{"compound": "orthorhombic TaNbP2(010) surface", "space_group": "Imm2, #44", "system": "thickness t = 8.4 Å", "method": "PET-OMAD-S (machine-learned potential)", "surface energy per unit area [J m-2]": 2.9}
{"compound": "cubic NiP3", "space_group": "Im-3, #204", "method": "DFT (LDA)", "mean density of states in a window of roughly ±0.4 eV centred on EF [states/eV per atom]": 0.413}
{"compound": "KNaSb2O6", "space_group": "R3", "method": "RPBE", "E_form [eV/atom]": -1.4}
{"compound": "MgP2TiS6", "space_group": "C2", "method": "DFT-HSE06", "remark": "not the ground state", "max. atomic spin moment ms [μ_B]": 1.330}
{"compound": "monoclinic HfMn5As4", "space_group": "Cm, #8", "method": "DFT-PBEsol", "mean density of states in a window of roughly ±0.4 eV centred on EF [states/eV per atom]": 0.716, "spin polarisation near the Fermi level [%]": -8.24, "max. atomic spin moment ms [μ_B]": 2.980, "mixing energy relative to Mn3As2 and Hf3As2 in the C2/m structure [meV/atom]": -14.98}
{"compound": "MnP-type PdGe(001) surface", "space_group": "Pnma, #62", "system": "thickness t = 12.4 Å", "method": "DFT (LDA)", "work function [eV]": 4.7}
{"compound": "cubic LiF(001) surface", "space_group": "Fm-3m, #225", "system": "thickness t = 10.0 Å", "method": "PBE+D3(BJ)", "calculated band-gap energy [eV]": 6.8, "measured": "bulk LiF (Fm-3m): band gap 13.7 eV (single crystal, optical absorption)"}
{"compound": "WSSe", "space_group": "R3m", "system": "sheet, 1 layer", "method": "PET-MAD-S 1.6+D3(BJ) (machine-learned potential)", "cleavage energy Ecl [J m-2]": 0.5}
{"compound": "tetragonal Sr2AgO4", "space_group": "I4/mmm, #139", "method": "SevenNet-l3i5 (machine-learned potential)", "lowest zone-center optical phonon frequency (negative if imaginary) [cm⁻¹]": 62.52}
{"compound": "O3-type NaCrS2(11-20) surface", "system": "thickness t = 7.1 Å", "method": "LAK", "EA [eV]": 4.0}
{"compound": "orthorhombic LiP5", "space_group": "Pna2_1, #33", "system": "Ge_{P} (site 5 of 5), 1 out of 20", "method": "mBJ", "remark": "doubtful", "calculated largest gap near EF [eV]": 0.768}
{"compound": "rhombohedral LaYLuScO6", "space_group": "R3, #146", "method": "DFT-r2SCAN", "E_form [eV/atom]": -3.8}
{"compound": "monoclinic Li2CaGeSO3", "space_group": "Cm, #8", "system": "Sb_{Ge}, 1 out of 4", "method": "DFT-r2SCAN", "calculated largest gap near EF [eV]": 1.847, "calculated energy gap between occupied and unoccupied states [eV]": 0.708}
{"compound": "MoWS4", "space_group": "C2/m", "method": "PBE+D3(BJ)", "mean atomic volume [Å3/atom]": 17}
{"compound": "monoclinic ScGaY2N4", "space_group": "Pm, #6", "method": "r2SCAN+D3(BJ)", "electron effective mass [m₀]": 0.39}
{"compound": "orthorhombic Al2Cu(001) surface", "space_group": "Immm, #71", "system": "thickness t = 4.1 Å", "method": "DFT-PBEsol", "work function [eV]": 4.4}
{"compound": "rhombohedral InScZnO4", "space_group": "R3m, #160", "system": "Ge_{In}, 1 out of 4", "method": "DFT-PBEsol", "unit-cell edge length a [Å]": 3.378, "length of lattice vector c [Å]": 26.32, "⟨d⟩ from the doped site to its 6 NNs [Å]": 2.007, "ΔV/V (per-atom volumes) [%]": -1.232}
{"compound": "YFe3", "space_group": "R-3m", "method": "DFT-PBE", "unit-cell edge length a [Å]": 5.092, "length of lattice vector c [Å]": 24.27, "ρ [g/cc]": 7.034, "average nearest-neighbor distance [Å]": 2.578, "average distance from Y to its 16 nearest neighbors [Å]": 3.071, "measured": "a = 5.133, c = 24.6 Å (PuNi3 type)"}
{"compound": "tetragonal TiV2H4", "space_group": "I4_1/a, #88", "method": "DFT-r2SCAN", "mean density of states in a window of roughly ±0.4 eV centred on EF [states/eV per atom]": 0.490}
{"compound": "spinel Si3N4", "method": "MS2", "remark": "doubtful: it includes the strain energy of another functional's geometry", "E_form [eV/atom]": -1.0, "measured": "formation enthalpy -1.149 eV/atom (powder, oxide melt drop solution calorimetry)"}
{"compound": "monoclinic AlIn3P2As2", "space_group": "Pm, #6", "system": "Vac_{Al}^0, 32-atom simulation cell, with respect to the elemental phases", "method": "PBE+D3", "remark": "doubtful: it includes the strain energy of another functional's geometry", "formation enthalpy [eV]": 4.2}
{"compound": "Sn2GeSi", "space_group": "P3m1", "system": "(11-20) surface, 8.6 Å film, hydrogen-capped", "method": "DFT (LDA)", "remark": "doubtful: it includes the strain energy of another functional's geometry", "γ (relative to bulk and molecular H2) [J m-2]": 0.032}
{"compound": "hexagonal Al2CO(11-20) surface", "space_group": "P-6m2, #187", "system": "thickness t = 5.2 Å", "method": "DFT-PBE", "ionisation energy [eV]": 4.8}
{"compound": "rhombohedral InGaSeTe", "space_group": "R3m, #160", "system": "free-standing 2D crystal, 1-layer-thick film", "method": "DFT (LDA)", "directional harmonic mean hole mass ⟨1/mh*⟩⁻¹ [m₀]": 0.188}